Simulation summary

- Ti2Pd9Al (space group P4/mmm), Si on the Al site, 1 in 4: r²SCAN substitution energy 0.94 eV
- Zr3TiSe2Te6 (space group P2/m), sheet, 2 layers: rev-vdW-DF2 electronic density of states near the Fermi level (within about 0.2 eV) 0.312 states/eV per atom
- Pt4S3Se5, N substituting for Se (site 4 of 5) in a sheet, 10% N: HSE computed widest gap in the density of states around EF 1.240 eV, computed highest occupied to lowest unoccupied eigenvalue gap 0.000 eV
- Ba2Zn (space group I4/mmm), Mg on the Zn site, 1 in 9: GGA-PBEsol electronic density of states near the Fermi level (within about 0.4 eV) 1.005 states/eV per atom
- zirconium titanate (space group C2/m), (001) face, 21.7 Å film: r²SCAN valence band maximum below the vacuum level 6.48 eV
- Ni2ZnAl2 (space group P4/mbm), neutral Al-on-Ni antisite defect, 30-atom cell, from the pure elements: HSE (remark: doubtful: it includes the strain energy of another functional's geometry) E_form 2.16 eV
- Ba3SeTe2 (space group P-3m1): GGA-PBEsol orientationally averaged effective hole mass (harmonic average) 0.414 m0
- HfNb3WC5 (space group R3m), neutral Hf-on-Nb antisite defect (site 1 of 3), 40-atom cell, from the pure elements: OFR2 (remark: doubtful: it includes the strain energy of another functional's geometry) E_form -1.24 eV
- CoPt5, (110) thin film, about 8 Å thick ({100} on the underlying cubic axes), with Ir for the outermost Co: GGA-PBEsol work function φ 5.71 eV
- Cu2HgSnTe4 (space group I-42m), Zr on the Hg site, 1 in 4: r²SCAN substitution energy -0.65 eV
- Pb6SnSSe6 (space group Cm), neutral Pb vacancy (site 4 of 6), 42-atom cell, from the pure elements: HSE (remark: doubtful: it includes the strain energy of another functional's geometry) E_form 1.99 eV
- Fe2ZnGa (space group P4/mmm), neutral Zn vacancy, 32-atom cell: PBEsol+DMFT largest screened d-shell local moment in the paramagnetic phase 2.007 μB, largest instantaneous d-shell moment m_inst 2.402 μB
- HfCrSi (space group Pnma), V substituting for Hf, 1 in 8: r²SCAN lattice parameter a 6.658 Å, unit cell dimension b 3.389 Å, unit-cell parameter c 7.797 Å, average distance from the impurity site to the 5 nearest atoms 2.586 Å, volume change per atom -2.099 %
- Mg5Pd4Ni (space group P4/mmm): HSE (remark: doubtful: it includes the strain energy of another functional's geometry) formation enthalpy -0.72 eV/atom
- Pd2Ag5 (space group C2/c), (001) face, 11.0 Å film: HSE (remark: doubtful: it includes the strain energy of another functional's geometry) surface formation energy 1.12 J m-2
- Pt5Zn (space group P4/mmm), (101) face, 10.7 Å film: optB88-vdW (remark: doubtful: it includes the strain energy of another functional's geometry) surface formation energy 1.87 J m-2
- cadmium polonide (space group F-43m), (110) face, 7.1 Å film: TASK conduction band minimum below the vacuum level 3.24 eV
- SrIrSi (space group P4/nmm), (100) face, 6.1 Å film: HSE (remark: doubtful: it includes the strain energy of another functional's geometry) surface formation energy 1.19 J m-2
- Pb2SnSe2Te (space group P-3m1), Cl on the Te site, 1 in 4: mBEEF computed highest occupied to lowest unoccupied eigenvalue gap 0.000 eV
- CsIF (space group I4/mmm), (110) face, 6.2 Å film: HSE12 valence band maximum below the vacuum level 6.18 eV
- Y2RuFe3 (space group P63/mmc), (10-10) face, 4.4 Å film: PBEsol+DMFT computed bandgap energy 0.00 eV
- MgCo6P4 (space group P-6m2), C on the P site (9-fold site), 1 in 12: HSE substitution energy 3.52 eV
- BaCo2Si2, (101) thin film, about 11 Å thick (on the ordered crystal's own axes), with Ge for the outermost Si: r²SCAN electronic density of states near the Fermi level (within about 0.2 eV) 0.410 states/eV per atom, degree of spin polarisation around EF -1.74 %, max. atomic spin moment ms 1.163 μB
- Y6AsSe5 (space group C2/m): HSEsol electronic density of states near the Fermi level (within about 0.4 eV) 0.379 states/eV per atom
- YTl2GaI6 (space group R3), neutral H interstitial defect, 30-atom cell: HSE computed widest gap in the density of states around EF 1.251 eV, computed highest occupied to lowest unoccupied eigenvalue gap 1.213 eV, total spin magnetic moment of the cell 1 μB, max. atomic spin moment ms 0.317 μB
- CaBi2O4 (space group C2/m), (001) face, 12.2 Å film: DFT-LDA (remark: doubtful: it includes the strain energy of another functional's geometry) surface formation energy 0.36 J m-2
- V5Si (space group Cmmm), (010) face, 6.1 Å film: MGGAC computed bandgap energy 0.00 eV
- MgTi4SnC2 (space group P-6m2): SCAN+rVV10 electronic density of states near the Fermi level (within about 0.4 eV) 0.527 states/eV per atom
- Y2Ga2Se (space group R-3m), (11-20) face, 8.2 Å film: WC work function φ 3.71 eV
- In2AlAs3 (space group P63mc), (10-10) face, 10.9 Å film: r²SCAN valence band maximum below the vacuum level 5.13 eV
- NbW4Mo (space group P3m1): PET-OMAD-S (machine-learned potential) bulk modulus 265 GPa
- germanium monophosphide (space group P-3m1), atomically thin sheet, 3 layers: HSE06+D3(BJ) computed bandgap energy 0.28 eV [experimental value: bulk GeP (C2/m): band gap = 0.9 eV]